{"compound": "chalcopyrite InLiTe2", "method": "PET-OMat-S+D3(BJ) (machine-learned potential)", "remark": "without LO-TO splitting", "highest-frequency Γ mode without LO–TO splitting [1/cm]": 344}
{"compound": "monoclinic ruthenium cobalt nickel silicide (RuCoNi2Si8)", "space_group": "P2/m, No. 10", "method": "PET-OMat-S (machine-learned potential)", "remark": "without LO-TO splitting", "highest-frequency Γ mode without LO–TO splitting [1/cm]": 383}
{"compound": "B1 ZrC", "method": "GGA-PBE", "remark": "without LO-TO splitting", "highest-frequency Γ mode without LO–TO splitting [1/cm]": 417, "experiment": "zone-centre TO phonon = 13 THz, or 434 cm⁻¹ (zone-centre optical mode, TO and LO not distinguished)"}
{"compound": "monoclinic intermetallic Pd3PtNi8", "space_group": "C2/m, No. 12", "method": "MACE-MPA-0 (machine-learned potential)", "remark": "without LO-TO splitting", "highest-frequency Γ mode without LO–TO splitting [1/cm]": 251}
{"compound": "rhombohedral HfWCSi", "space_group": "R3m, No. 160", "method": "PET-OMAD-S (machine-learned potential)", "remark": "doubtful: it relaxed to a cell whose proportions differ from the given one's by over 8%; without LO-TO splitting", "highest-frequency Γ mode without LO–TO splitting [1/cm]": 655}
{"compound": "rhombohedral silver chromium selenide (AgCrSe2)", "space_group": "R3m, No. 160", "system": "+1% biaxial strain in the (0001) plane, other dimensions held", "method": "GGA-PBE", "remark": "without LO-TO splitting", "highest-frequency Γ mode without LO–TO splitting [1/cm]": 258, "experiment": "unstrained AgCrSe2 (R3m): highest zone-centre phonon = 263.7 cm⁻¹ (single crystal, in the basal plane, 14 K, infrared reflectivity)"}
{"compound": "tetragonal ordered AlP0.5As0.5", "space_group": "P-4m2, No. 115", "system": "+2.4% biaxial strain in the (001) plane", "method": "GGA-PBE", "remark": "without LO-TO splitting", "highest-frequency Γ mode without LO–TO splitting [1/cm]": 390}
{"compound": "tetragonal thallium scandium telluride (TlScTe2)", "space_group": "P4/mmm, No. 123", "method": "PET-OMat-S (machine-learned potential)", "remark": "without LO-TO splitting", "highest-frequency Γ mode without LO–TO splitting [1/cm]": 99}
{"compound": "tetragonal lithium silver oxide (LiAgO)", "space_group": "I4/mmm, No. 139", "method": "PBE+D3", "remark": "without LO-TO splitting", "highest-frequency Γ mode without LO–TO splitting [1/cm]": 689}
{"compound": "cubic intermetallic LuYOsCu", "space_group": "F-43m, No. 216", "method": "PET-MAD-S 1.6 (machine-learned potential)", "remark": "without LO-TO splitting", "highest-frequency Γ mode without LO–TO splitting [1/cm]": 176}
{"compound": "orthorhombic chromium iron boride (CrFe2B3)", "space_group": "Amm2, No. 38", "method": "MACE-MPA-0 (machine-learned potential)", "remark": "without LO-TO splitting", "highest-frequency Γ mode without LO–TO splitting [1/cm]": 774}
{"compound": "rhombohedral AlGaNP", "space_group": "R3m, No. 160", "method": "PET-OMat-S (machine-learned potential)", "remark": "without LO-TO splitting", "highest-frequency Γ mode without LO–TO splitting [1/cm]": 516}
{"compound": "Li8HfO6", "space_group": "R-3", "method": "GGA-PBEsol", "remark": "without LO-TO splitting", "highest-frequency Γ mode without LO–TO splitting [1/cm]": 679}
{"compound": "tetragonal HfSiO4", "space_group": "I41/amd, No. 141", "system": "+1.2% uniaxial strain along [100]", "method": "PET-MAD-S 1.6 (machine-learned potential)", "remark": "without LO-TO splitting", "highest-frequency Γ mode without LO–TO splitting [1/cm]": 993, "experiment": "unstrained HfSiO4 (I41/amd): highest zone-centre phonon = 1018 cm⁻¹ (Raman spectroscopy)"}
{"compound": "tetragonal TiHfSrBaO6", "space_group": "P4/nmm, No. 129", "method": "GGA-PBEsol", "remark": "without LO-TO splitting", "highest-frequency Γ mode without LO–TO splitting [1/cm]": 885}
{"compound": "TiMoSi2", "space_group": "Pmm2", "method": "DFT-LDA", "remark": "without LO-TO splitting", "highest-frequency Γ mode without LO–TO splitting [1/cm]": 440}
{"compound": "trigonal Cd3SSeTe", "space_group": "P3m1, No. 156", "system": "-1.5% biaxial strain in the (0001) plane", "method": "GGA-PBEsol", "remark": "without LO-TO splitting", "highest-frequency Γ mode without LO–TO splitting [1/cm]": 273}
{"compound": "cadmium telluride (CdTe)", "system": "+1% uniaxial strain along [001]", "method": "Stillinger-Weber (force field)", "remark": "without LO-TO splitting", "highest-frequency Γ mode without LO–TO splitting [1/cm]": 169, "experiment": "unstrained CdTe (F-43m): highest zone-centre phonon = 141 cm⁻¹ (Raman scattering)"}
{"compound": "hexagonal aluminum boride (AlB2)", "space_group": "P6/mmm, No. 191", "method": "GGA-PBEsol", "remark": "without LO-TO splitting", "highest-frequency Γ mode without LO–TO splitting [1/cm]": 988, "experiment": "highest zone-centre phonon = 980 cm⁻¹ (hexagonal AlB2-type, Raman scattering)"}
{"compound": "rhombohedral indium scandium oxide (In3ScO6)", "space_group": "R3, No. 146", "method": "SevenNet-l3i5 (machine-learned potential)", "remark": "without LO-TO splitting", "highest-frequency Γ mode without LO–TO splitting [1/cm]": 583}
{"compound": "tetragonal potassium tantalum niobium oxide (K2TaNbO6)", "space_group": "P4/mmm, No. 123", "system": "at 2 GPa", "method": "GGA-PBEsol", "remark": "without LO-TO splitting", "highest-frequency Γ mode without LO–TO splitting [1/cm]": 834}
{"compound": "rhombohedral indium telluride (InTe)", "space_group": "R3m, No. 160", "method": "PBE+D3(BJ)", "remark": "without LO-TO splitting", "highest-frequency Γ mode without LO–TO splitting [1/cm]": 201}
{"compound": "hexagonal aluminum indium gallium oxide (Al2InGaO6)", "space_group": "P-6m2, No. 187", "method": "SevenNet-0 (machine-learned potential)", "remark": "without LO-TO splitting", "highest-frequency Γ mode without LO–TO splitting [1/cm]": 813}
{"compound": "ordered In0.5Ga0.5Se", "system": "2D sheet, +0.75% biaxial strain in its plane", "method": "PET-MAD-S 1.6+D3(BJ) (machine-learned potential)", "remark": "without LO-TO splitting", "highest-frequency Γ mode without LO–TO splitting [1/cm]": 268}